{"formula": "Ba4SiGe7", "sg": "R3", "xc": "PET-OMAD-S (machine-learned potential)", "enthalpy of formation [eV per atom]": -0.5}
{"formula": "Pt2BaAs", "sg": "I-42d", "xc": "PBEsol", "remark": "without LO-TO splitting", "highest phonon wavenumber at q = 0 (without LO–TO splitting) [1/cm]": 325}
{"formula": "TlRbI2", "sg": "R3m", "case": "(11-20)-oriented surface, 12.3 Å thin film", "xc": "HSE06", "calculated bandgap [eV]": 3.6}
{"formula": "La8CuSn2", "sg": "P-1", "case": "(010) surface, 12.9 Å film", "xc": "HSE03", "remark": "doubtful: it includes the strain energy of another functional's geometry", "surface formation energy [J/m²]": 0.9}
{"formula": "SnGaIr2Ba", "sg": "P4/nmm", "xc": "PBEsol", "elastic stiffness constant C33 [GPa]": 152.0, "elastic stiffness constant C44 [GPa]": 38.24, "Hill-averaged Poisson ratio": 0.352, "aggregate compressional wave velocity V_P [km s⁻¹]": 3.820, "speed of sound (shear waves, polycrystal) [km s⁻¹]": 1.827, "Debye temperature derived from elastic moduli [K]": 220.9}
{"formula": "Ti3Ge", "sg": "Pm-3n", "case": "neutral Ge vacancy, 32-atom cell", "xc": "HSE06", "density of states within about 0.4 eV of the Fermi energy [states/eV per atom]": 1.039}
{"formula": "InPS2Se2", "sg": "C2", "case": "(1 0 0)-oriented surface, 5.9 Å thin film", "xc": "HSE12s", "calculated bandgap [eV]": 1.9}
{"formula": "LiRbH2BrCl3", "sg": "P1", "xc": "HSE06", "remark": "doubtful", "hole eff. mass (directional harmonic avg.) [mₑ]": 2.474}
{"formula": "SnPb4S4Se", "sg": "Imm2", "xc": "r²SCAN+rVV10+SOC", "remark": "doubtful: it includes the strain energy of another functional's geometry", "enthalpy of formation [eV per atom]": -0.6}
{"formula": "Ba2OHI", "sg": "C2/m", "xc": "PBEsol", "K_0 [GPa]": 28}
{"formula": "W3Mo3RhPt", "sg": "P-4m2", "case": "neutral Rh-on-Pt antisite, 32-atom cell", "xc": "PBEsol", "density of states within about 0.4 eV of the Fermi energy [states/eV per atom]": 0.940}
{"formula": "SnGa3Au4Ba2", "sg": "C222", "xc": "HISS", "density of states within about 0.4 eV of the Fermi energy [states/eV per atom]": 0.379}
{"formula": "Al5CuY3", "sg": "P-62m", "xc": "HSE06", "remark": "doubtful: it includes the strain energy of another functional's geometry", "enthalpy of formation [eV per atom]": -0.6}
{"formula": "RuNiLaGe2", "sg": "F222", "xc": "HSE06", "density of states within about 0.4 eV of the Fermi energy [states/eV per atom]": 0.348, "Voigt–Reuss–Hill shear modulus [GPa]": 78.72, "VRH Young's modulus [GPa]": 194.9, "elastic stiffness constant C11 [GPa]": 230.5, "elastic stiffness constant C12 [GPa]": 87.93, "elastic stiffness constant C13 [GPa]": 83.48}
{"formula": "alpha-silver vanadium trioxide", "sg": "C2/c", "xc": "r²SCAN", "smallest interatomic separation [Å]": 1.662}
{"formula": "GeS", "sg": "P63mc", "case": "sheet, 2 layers", "xc": "HISS", "calculated bandgap [eV]": 2.0, "measured": "GeS (Pnma): band gap 1.6 eV (nanostructure, 60 layers, absorption edge)"}
{"formula": "Au2Cu8Si", "sg": "C2/m", "case": "(100) surface, 19.0 Å film", "xc": "r²SCAN+SOC", "remark": "doubtful: it includes the strain energy of another functional's geometry", "surface formation energy [J/m²]": 1.5}
{"formula": "BaRu2As2", "case": "(101) film, about 8 Å thick (on the ordered crystal's own axes), with P for the outermost As", "xc": "LDA", "electron work function [eV]": 4.2}
{"formula": "Al4Sc3YN8", "sg": "Cm", "case": "neutral missing Sc atom (site 2 of 3), 64-atom host supercell", "xc": "r²SCAN", "average nearest-neighbor outward relaxation at the defect site [Å]": 0.137, "largest displacement magnitude among host-lattice atoms [Å]": 0.249}
{"formula": "RhOsSr2O6", "sg": "R-3", "xc": "MACE-MPA-0 (machine-learned potential)", "volume [Å³ per atom]": 13}
{"formula": "ZnAu3Y4", "sg": "P4/mmm", "case": "neutral missing Au atom (8-fold site), 32-atom host supercell", "xc": "BEEF-vdW", "remark": "doubtful", "density of states within about 0.4 eV of the Fermi energy [states/eV per atom]": 0.786}
{"formula": "MnMg13", "sg": "C2/m", "case": "(0 1 0)-oriented surface, 8.7 Å thin film", "xc": "r²SCAN", "remark": "not the ground state", "density of states within about 0.2 eV of the Fermi energy [states/eV per atom]": 0.454, "maximum local spin moment [μ_B]": 4.032}
{"formula": "Mo5Ge3C", "sg": "P63/mcm", "xc": "HSE06", "density of states within about 0.4 eV of the Fermi energy [states/eV per atom]": 0.521}
{"formula": "AuInSn", "sg": "F-43m", "case": "(110) surface, 11.7 Å film", "xc": "LDA", "density of states within about 0.2 eV of the Fermi energy [states/eV per atom]": 0.442}
{"formula": "W3Zr3N4", "sg": "C2", "xc": "HSE06", "calculated bandgap [eV]": 0.0}
{"formula": "Pd6YLa", "sg": "P4/mmm", "case": "neutral missing Pd atom (next to 8 Pd and 4 Y), 32-site supercell, all Δμ = 0 relative to the elemental phases", "xc": "PET-OMat-S (machine-learned potential)", "defect formation enthalpy ΔH_f [eV]": 1.6}
{"formula": "PtIr3Zr2Si4", "sg": "P-4m2", "case": "neutral Pt on the Ir site (5-fold site), 30-atom host supercell", "xc": "PBEsol", "density of states within about 0.4 eV of the Fermi energy [states/eV per atom]": 0.373}
{"formula": "LaGe3", "sg": "R-3m", "case": "neutral Ge vacancy (12-fold site), 48-atom cell", "xc": "PBEsol", "density of states within about 0.4 eV of the Fermi energy [states/eV per atom]": 0.463}
{"formula": "K2HgTe2", "sg": "C2/m", "case": "(110) surface, 14.6 Å film", "xc": "PBEsol", "calculated bandgap [eV]": 1.6}
{"formula": "InNa5O4", "sg": "Pmmn", "case": "(0 1 0)-oriented surface, 3.8 Å thin film", "xc": "HISS", "calculated bandgap [eV]": 2.6}
{"formula": "PdAsO4", "sg": "I41md", "case": "(110) surface, 9.2 Å film", "xc": "HSEsol", "remark": "doubtful", "EA [eV]": 7.8}
{"formula": "strontium dithionate", "sg": "R3", "xc": "SevenNet-0+D3(BJ) (machine-learned potential)", "elastic stiffness constant C44 [GPa]": 5.14, "Hill-averaged Poisson ratio": 0.283}